DFT results

## Fe3 Se3 Tl1 in P63/m
PET-OMat-S (machine-learned potential) results
remark: without LO-TO splitting
highest optical phonon frequency at Γ: 285 1/cm

## HfMoN2 in P-6m2
PBE results
V/N: 12.7 Å³ per atom

## Hf1 N2 Zr1 in P4/mmm
LDA results
density of electronic states g(E) within roughly 0.2 eV on either side of the Fermi level: 0.287 states/eV per atom
average band velocity magnitude at EF: 10.86 10⁵ m/s
arithmetic mean of the Voigt and Reuss shear moduli: 174.1 GPa
VRH-averaged elastic modulus E: 436.1 GPa
elastic constant C11: 521.3 GPa
elastic constant C12: 251.0 GPa

## Mg4 O7 Zn3 in Cm, +3% uniaxial strain along [001]
PBEsol results
strain energy Es: 7.341 meV atom⁻¹
σ (uniaxial, tension positive): 8.560 GPa

## β-Tl
PBEsol results
V/N: 28.6 Å³ per atom
measured: volume 29.25 Å³/atom (diffraction)

## tetragonal ZrO2, -1.5% biaxial strain in the (001) plane
PBEsol results
total (electronic + ionic) dielectric constant: 37.9
measured: unstrained ZrO2 (tetragonal, P42/nmc): static permittivity 26 (ceramic, 298 K, at 100 kHz)

## Al6 As6 Ga1 P1 in Cm
rSCAN results
direction-averaged hole mass mh (harmonic mean): 0.263 m_0

## HfZrO4 in I-4m2
PBEsol results
minimum optical phonon frequency ω_min at the Γ point (imaginary modes negative): 124.8 1/cm
orientationally averaged electronic relative permittivity εr,∞: 4.332
mean long-wavelength refractive index: 2.081

## In5AlN6 in P-4m2
PBEsol results
volumetric mass density: 6.515 g/cm^3
⟨dNN⟩: 2.100 Å
unit-cell parameter a: 3.449 Å
lattice constant c: 14.68 Å
⟨d⟩ from the N site to its 4 NNs: 2.118 Å

## Al1 N1
LDA results
ΔHf: -1.79 eV per atom
measured: formation enthalpy -318 kJ/mol (hexagonal, 298.15 K)

## h-BN, -1% uniaxial strain along [1-100]
LDA results
strain energy Es: 2.499 meV atom⁻¹
σ (uniaxial, tension positive): -8.787 GPa

## Ge1 Si6 Sn1 in Pm, +0.75% uniaxial strain along [010]
HSE06 results
remark: doubtful: the step to a band edge, which was taken from another method's bands, may not hold here
calculated bandgap: 0.84 eV

## Co1 Ni1 Si6 Ti1 in P3m1, +1% uniaxial strain along [1-100]
PBE results
remark: doubtful: the average over energy may be far from the value at the Fermi level itself, and can even change the other way
density of electronic states g(E) within roughly 0.2 eV on either side of the Fermi level: 0.255 states/eV per atom

## hcp La in P63/mmc, started as hcp
r2SCAN results
volumetric mass density: 6.068 g/cm^3
⟨dNN⟩: 3.727 Å
unit-cell parameter a: 3.823 Å
lattice constant c: 6.006 Å
min. NN distance for La: 3.727 Å
measured: La (hexagonal close-packed, P63/mmc): density 6.17 g/cm³ (293 K)

## SbTaO4 in Cmmm
PBE results
ΔHf: -2.01 eV per atom

## RuNi2Cu2 in I4/mmm
vdW-DF-C09 results
remark: doubtful: it includes the strain energy of another functional's geometry
ΔHf: 0.19 eV per atom

## La1 Lu1 O3 in P3m1, -0.8% uniaxial strain along [0001]
PBE+D3(BJ) results
V/N: 14.6 Å³ per atom

## Na2SrSnO4 in P-6m2, +1.6% uniaxial strain along [0001]
HSE06@PBE results
calculated bandgap: 1.76 eV

## C in Ia-3
TPSS results
calculated minimum direct band gap: 2.498 eV
measured: C (diamond, Fd-3m): smallest direct gap 7.3 eV (298 K)

## Bi1 Ga1 Ge1 Se4 in I-4m2
LDA results
minimum optical phonon frequency ω_min at the Γ point (imaginary modes negative): -102.5 1/cm

## Cs1 La1 S6 Ti2 in P-6m2, at 1.5 GPa
PBEsol results
V/N: 20.6 Å³ per atom

## Al2 Co3 Ti1 in P-3m1
PBE results
magnetic moment per atom: 0.16 μB per atom

## La2 O7 Ti1 Zr1 in Cmc21, -2% uniaxial strain along [100]
MACE-MPA-0 (machine-learned potential) results
V/N: 14.1 Å³ per atom

## Mo1 S4 W1, 2D slab, +2% uniaxial strain in its plane, at right angles to a shortest lattice vector, other dimensions held
HSE06@PBE results
electron affinity χ: 3.93 eV

## TiZn2 Laves phase
LDA results
density of electronic states g(E) within roughly 0.4 eV on either side of the Fermi level: 0.913 states/eV per atom
spin polarization P close to the Fermi level: -10.64 %
largest on-site spin moment: 0.765 μB

## Re1 S8 Sn2 Ta1 in P2/m
r2SCAN results
density of electronic states g(E) within roughly 0.4 eV on either side of the Fermi level: 0.484 states/eV per atom

## LaRu2Ge2 in I4/mmm
PBEsol+U results
density of electronic states g(E) within roughly 0.2 eV on either side of the Fermi level: 0.464 states/eV per atom

## Cd2 Hg1 S2 Se1 in P3m1, +3% shear strain between [0001] and [11-20]
PBEsol results
⟨dNN⟩: 2.552 Å
minimum first-shell coordination distance d_min of S: 2.535 Å
maximum first-shell bond length around sulfur: 2.548 Å

## O6 Pb1 Sr1 Ti2 in I-42m, on the lattice of PbSrSn2O6
revPBE results
remark: doubtful
effective mass of electrons: 0.71 m_0

## Ag4 Ni1 Pd1 Sn2 in P-4m2
PBE results
remark: doubtful
DOS at the Fermi level: 0.450 states/eV per atom

## Ba1 Ca1 Mg1 O8 Si2 Sr1 in P3m1, -1.5% uniaxial strain along [0001]
rigid-ion Morse (force field) results
strain energy Es: 2.073 meV atom⁻¹
σ (uniaxial, tension positive): -3.428 GPa

## As2 Ga3 In1 Sb2 in P3m1, +2.4% biaxial strain in the (0001) plane, other dimensions held
PW91 results
strain energy Es: 11.02 meV atom⁻¹
average in-plane normal stress (+ tensile, − compressive): 2.460 GPa